First-principles data

formula & symmetry & case & functional & remark & result & measured \\
\hline
As1 Cs1 F6 Rb2 & R3 & - & PBEsol & - & volume 20.5 Å³ per atom & - \\
Ca1 Mg1 S2 & P4/mmm & - & PET-MAD-S 1.6 (machine-learned potential) & - & bulk modulus 68 GPa & - \\
Al1 Ba1 Zn3 & I4mm & - & r2SCAN & - & density of states within about 0.2 eV of the Fermi level 0.558 states/eV per atom; Drude plasma energy (mean over directions) 4.931 eV; Drude plasma energy (in the basal plane) 4.925 eV; Drude plasma energy (along c) 4.943 eV; resistivity times mean free path, ρλ (mean over directions) 13.94 10⁻¹⁶ Ω m²; resistivity times mean free path, ρλ (in the basal plane) 13.04 10⁻¹⁶ Ω m² & - \\
Cu1 La3 Se7 Sn1 & P6$_{3}$ & - & r2SCAN & - & lowest optical phonon at the zone centre (negative if imaginary) 38.27 cm⁻¹ & - \\
Al1 Ga1 S1 Se1 Te1 & P1 & - & MACE-MPA-0 (machine-learned potential) & - & formation energy -0.64 eV per atom & - \\
Ca3 La2 & R$\bar{3}$m & - & PET-OMat-S (machine-learned potential) & - & lowest optical phonon at the zone centre (negative if imaginary) 31.65 cm⁻¹ & - \\
As1 Mn2 & P4/nmm & +3% [100] uniaxial strain & PET-OMat-S (machine-learned potential) & without LO-TO splitting & highest zone-center phonon 303 cm⁻¹ & - \\
Cd1 Hg1 Mg3 Se1 Te4 & Cm & - & r2SCAN & - & electron effective mass 0.18 electron masses & - \\
ordered Ga$_{0.2}$Al$_{0.8}$P & Imm2 & - & PBEsol & - & longitudinal speed of sound in a polycrystal 7.424 km/s; transverse speed of sound in a polycrystal 4.165 km/s; elastic Debye temperature 505.1 K & - \\
wurtzite ZnTe & - & +2% isotropic strain within the (11$\bar{2}$0) plane & MACE-MPA-0 (machine-learned potential) & - & volume 30.7 Å³ per atom & unstrained ZnTe (P63mc): volume 27.59 Å³/atom (diffraction) \\
Ga4AlP2As3 & R3m & +1.5% biaxial strain in the (0001) plane & PBEsol & without LO-TO splitting & highest zone-center phonon 399 cm⁻¹ & - \\
Cs1 Na2 Sc3 Se6 & Cm & - & PET-OMat-S (machine-learned potential) & - & formation energy -1.51 eV per atom & - \\
N3 Sc1 Zr2 & P$\bar{3}$m1 & - & PBEsol & without LO-TO splitting & highest zone-center phonon 546 cm⁻¹ & - \\
Cd2 Cu1 O4 Zn1 & P$\bar{4}$2m & - & WC & doubtful: the run may have ended in a false, metastable or unconverged electronic or spin state & density of states within about 0.4 eV of the Fermi level 0.451 states/eV per atom; largest spin moment on one atom 0.000 μB & - \\
Ba2SrMgAg2 & I4/mmm & - & HSE06 & - & density of states within about 0.4 eV of the Fermi level 0.766 states/eV per atom; energy of mixing from Ba3MgAg2 and Sr3MgAg2 in the P4/mmm structure -2.394 meV/atom & - \\
Cd2 Mo1 N4 W1 & P$\bar{6}$m2 & - & HSE06 & - & theoretical band gap 0.00 eV & - \\
Mg2ZrTiO6 & C2/m & - & r2SCAN & doubtful & electron effective mass 1.01 electron masses & - \\
PdIn & P63/mmc & - & MS2 & - & density of states within about 0.2 eV of the Fermi level 0.370 states/eV per atom & - \\
Cd1 S1 Se3 Zn3 & P3m1 & - & SCAN+rVV10 & - & volume 22.9 Å³ per atom & - \\
MnCuGa & P63/mmc & +0.8% biaxial strain in the (11-20) plane & r2SCAN & - & lowest optical phonon at the zone centre (negative if imaginary) 82.95 cm⁻¹ & - \\
Mo1 Ru1 & Pmma & - & r2SCAN & - & density of states within about 0.2 eV of the Fermi level 1.164 states/eV per atom & - \\
Ga1 Ta1 V1 & Imma & - & r2SCAN+SOC & - & volume 15.1 Å³ per atom & - \\
Pt2CuLi & Pmmm & - & MACE-MPA-0 (machine-learned potential) & - & volume 13.7 Å³ per atom & - \\
Ru1 Ti5 & P4/mmm & - & PBEsol & - & bulk modulus 138 GPa & - \\